AgInSe₂ (Fd3̄m) was studied in PET-MAD-S 1.6 (machine-learned potential), where its energy of formation equals -0.47 eV per atom. In experiments on AgInSe2 (I-42d), the formation enthalpy is -0.6265 eV/atom.
NbPt₂Se₃Te₃ (P3m1) was studied in r2SCAN+D3(BJ), where its energy of formation equals -0.49 eV per atom.
ScHfAu4 (C2/m) was studied in r2SCAN-L (remark: doubtful: it includes the strain energy of another functional's geometry), where its energy of formation equals -0.68 eV per atom.
Within DFT-HSE06, Mn₃Fe₂Pd (P3m1) (remark: not the ground state) is found to have an energy of formation of 0.04 eV per atom.
CdAuP (P6₃/mmc) was studied in DFT-HSE06 (remark: doubtful: it includes the strain energy of another functional's geometry), where its energy of formation equals 0.15 eV per atom.
Co₂Si (Fm3̄m) was studied in r2SCAN-L, where its energy of formation equals -0.12 eV per atom. Experimentally, Co2Si (Pnma) has a formation enthalpy of -27.6 kcal/mol (298 K, listed as formation energy).
In₂ZrC (P6₃/mmc) was studied in DFT-PBEsol, where its energy of formation equals 0.68 eV per atom.
Within optB88-vdW, Pb₄Zn₂Se₃Te₃ (C2/m) (remark: doubtful: it includes the strain energy of another functional's geometry) is found to have an energy of formation of -0.39 eV per atom.
Within rVV10, C₅H₈Se₃ (C2/c) is found to have an energy of formation of 0.00 eV per atom.
Within RPA@r2SCAN, BaBe₂ZnB₂O₆F₂ (P3̄) is found to have an energy of formation of -2.99 eV per atom.
PbBe₃S₃Se (Pmm2) was studied in DFT-PBEsol, where its energy of formation equals -0.70 eV per atom.
Within RPA@r2SCAN, TaCu5 (P4/mmm) is found to have an energy of formation of 0.07 eV per atom.
Within DFT-PBEsol, Sn₄N₅ (C2/m) is found to have an energy of formation of 0.30 eV per atom.
Within LAK, BaCaSbBr (R3̄m) is found to have an energy of formation of -1.73 eV per atom.
Within DFT-PBEsol, Co₅Cu₃ (Pmm2) is found to have an energy of formation of 0.14 eV per atom.
Within DFT (LDA), TaS₂ (R3̄m) is found to have an energy of formation of -1.28 eV per atom. Experimentally, TaS2 (P63/mmc) has a formation enthalpy of -354 kJ/mol (powder, Kubaschewski's thermochemical tables).
Sc5RhPt4 (P4/mmm) was studied in DFT-PBEsol, where its energy of formation equals -1.16 eV per atom.
Within DFT-HSE06, Cu₂PtNiAl₄ (Imma) (remark: doubtful: it includes the strain energy of another functional's geometry) is found to have an energy of formation of -0.61 eV per atom.
Within DFT (LDA), PtCuAl6 (P-6m2) (remark: doubtful: it includes the strain energy of another functional's geometry) is found to have an energy of formation of -0.24 eV per atom.
TiMo₄Ge₃ (I4/mmm) was studied in BEEF-vdW, where its energy of formation equals 0.01 eV per atom.
Within HSE06+D3(BJ), Pt₃TaTeSe₇ (Pm) is found to have an energy of formation of -0.50 eV per atom.
Within TM, W4GaGeC2 (P-6m2) (remark: doubtful: it includes the strain energy of another functional's geometry) is found to have an energy of formation of 0.05 eV per atom.
Within DFT (LDA), Sc₄SiSe₃ (Cmmm) (remark: doubtful: it includes the strain energy of another functional's geometry) is found to have an energy of formation of -1.56 eV per atom.
Within DFT-HSE06, K2MoOCl5 (I4mm) is found to have an energy of formation of -1.66 eV per atom.